DFT results

Zn2SeTe (R-3m); mTASK; electronic density of states near the Fermi level (within about 0.2 eV): 0.208 states/eV per atom
C54 TiSi2 (Fddd), +2.4% uniaxial strain along [001], other dimensions held; r²SCAN; electronic density of states near the Fermi level (within about 0.2 eV): 0.363 states/eV per atom; orientationally averaged unscreened plasma frequency: 5.255 eV; orientationally averaged ρλ figure of merit: 11.95 10⁻¹⁶ Ω m²; uniaxial stress (tension positive): 9.236 GPa; vs measured: unstrained TiSi2 (Fddd): plasma energy 4.2 eV (Drude fit to optical constants)
Ag2Mg (C2/c); HSE06; electronic density of states near the Fermi level (within about 0.2 eV): 0.243 states/eV per atom
YZrAg4 (Cmmm); HSE06; electronic density of states near the Fermi level (within about 0.2 eV): 0.282 states/eV per atom
AuCa2Pt (Amm2); optB86b-vdW; electronic density of states near the Fermi level (within about 0.2 eV): 0.357 states/eV per atom; avg. Fermi velocity vF: 6.308 10⁵ m/s
Se3TeZr2 (P3m1); r2SCAN+D3(BJ); electronic density of states near the Fermi level (within about 0.2 eV): 0.155 states/eV per atom
Al2Au3PdZr2 (P3m1); GGA-PBEsol; electronic density of states near the Fermi level (within about 0.2 eV): 0.518 states/eV per atom; arithmetic mean of the Voigt and Reuss shear moduli: 60.43 GPa; E_VRH: 160.4 GPa; single-crystal elastic constant C11: 236.1 GPa; single-crystal elastic constant C12: 126.0 GPa; single-crystal elastic constant C13: 99.88 GPa
SSe3Te2Ti3 (P3m1); BEEF-vdW; electronic density of states near the Fermi level (within about 0.2 eV): 0.410 states/eV per atom
Cu3Pt2Sr (P6/mmm), on the lattice of SrPt2Au3; r²SCAN; electronic density of states near the Fermi level (within about 0.2 eV): 0.375 states/eV per atom; orientationally averaged unscreened plasma frequency: 4.950 eV; bare in-plane plasma frequency ωp,ab: 4.354 eV; Drude ħω_p (c-axis component): 5.965 eV; orientationally averaged ρλ figure of merit: 15.12 10⁻¹⁶ Ω m²; basal-plane ρλ: 18.57 10⁻¹⁶ Ω m²
CrIr3 (Pm-3m), -0.75% biaxial strain in the (110) plane; LAK; electronic density of states near the Fermi level (within about 0.2 eV): 0.624 states/eV per atom; avg. Fermi velocity vF: 6.134 10⁵ m/s; spin polarisation in the vicinity of the Fermi level: 43.42 %; highest spin magnetic moment among all atomic sites: 2.600 μ_B
N2TeZr2 (P63/mmc); WC; electronic density of states near the Fermi level (within about 0.2 eV): 0.116 states/eV per atom
Al4CuRh5 (P4/mmm); LDA; electronic density of states near the Fermi level (within about 0.2 eV): 0.304 states/eV per atom